DFT results

- HfTi2Cr2N5 (R3m): LDA magnetization M 0.50 μB/atom
- AsSe (P21/c), at 4 GPa: ωB97X computed direct gap Eg,dir 6.193 eV
- Ti5Au (C2/m): r2SCAN average volume per atom 16.8 A^3/atom
- NbNi4Al (F-43m): HSE06 computed band gap Eg 0.00 eV
- copper niobate (C2/m): HSE06 (remark: not the ground state) average volume per atom 12.1 A^3/atom [experimental value: CuNb2O6 (Pbcn): volume 11.26 Å³/atom (diffraction)]
- La3Cu3Sb4 (I-43d), +1.5% biaxial strain in the (110) plane: PBEsol average volume per atom 23.7 A^3/atom
- Co3PtNi4 (P4/mmm): PBEsol average volume per atom 11.1 A^3/atom
- TiCrSb (Pnma): PBEsol+DMFT largest long-lived d-shell local moment in the paramagnetic state 1.281 Bohr magnetons, max. instantaneous d moment 2.412 Bohr magnetons, effective mass enhancement 2.072
- AgPtIn3 (P2/m): r2SCAN computed band gap Eg 0.00 eV
- TiOsPb (Cmcm): PET-OMat-S (machine-learned potential) average volume per atom 18.1 A^3/atom
- CdPb4S4Se (R3m), +2.25% uniaxial strain along [11-20], other dimensions held: HSE06 computed direct gap Eg,dir 1.077 eV
- Sn3Pb2Si3 (P3m1), at 4 GPa: r2SCAN average volume per atom 28.5 A^3/atom
- C6H6In2F2O4 (P-1): r²SCAN+D3(BJ) electron effective mass 0.96 mₑ
- Zn5Mn2Sb (I4mm): PBEsol (remark: not the ground state) electronic density of states near the Fermi level (within about 0.2 eV) 0.692 states/eV per atom, electron spin polarization in an energy window around EF -9.15 %, max. atomic spin moment ms 3.156 Bohr magnetons
- Re3S2Se2Te2 (P3m1): r²SCAN+D3(BJ) D_calc 8.823 g/cm^3, nearest-neighbor distance averaged over all atoms 2.533 Å, unit cell dimension a 3.374 Å, cell length c 19.77 Å, average Re-site bond length (6 nearest neighbors) 2.534 Å
- As3Te2S2 (C2/m): r2SCAN average volume per atom 26.7 A^3/atom
- RuNi3Al4 (P4/mmm): TM electronic density of states near the Fermi level (within about 0.2 eV) 0.458 states/eV per atom
- Hf3NbC2Si2 (P-3m1), P-3m1 order with 0% unlike pairs: PBEsol electronic density of states near the Fermi level (within about 0.4 eV) 0.345 states/eV per atom
- Co5Ir (P4/mmm): OFR2 electronic density of states near the Fermi level (within about 0.2 eV) 1.237 states/eV per atom, electron spin polarization in an energy window around EF -43.14 %, max. atomic spin moment ms 1.747 Bohr magnetons
- Ti4NbMoNi2 (P4/mmm): SevenNet-l3i5 (machine-learned potential) average volume per atom 15.2 A^3/atom
- Mg6Si2NF (Fm-3m): WC ΔHf -0.77 eV atom⁻¹
- Ti3Nb2VGeSi2 (Amm2): PET-MAD-S 1.6 (machine-learned potential) K0 162 GPa
- Ba2Ag4In3Ga (P-4m2), -0.5% uniaxial strain along [110]: MACE-MPA-0 (machine-learned potential) average volume per atom 27.2 A^3/atom
- MgB2GeO6 (R-3), +4.5% shear strain between [1-100] and [0001]: evGW0@r²SCAN computed direct gap Eg,dir 8.096 eV